## Bi2RuAlO6 [R-3]
DFT (PBEsol) results
E_form: -1.6 eV/atom

## IrCoGe [P63/mmc], P = 3 GPa
DFT (PBEsol) results
volume strain εV: -1.103 %

## β-zirconium nitride chloride, biaxially strained by -1.5% in the (0001) plane
rev-vdW-DF2 results
V/N: 17 Å3/atom
lab value: unstrained ZrNCl (R-3m): volume = 17.29 Å³/atom (diffraction)

## Y2NiAlO6 [R-3], biaxially strained by +2% in the (0001) plane
DFT (PBEsol) results
electronic DOS in a window of about ±0.2 eV centered on the Fermi energy: 0.343 states/eV per atom
spin polarisation in the vicinity of the Fermi level: 100 %
maximum atom-resolved spin moment: 0.752 μB
E_strain: 9.975 meV/atom
avg. in-plane stress (+ = tension): 7.958 GPa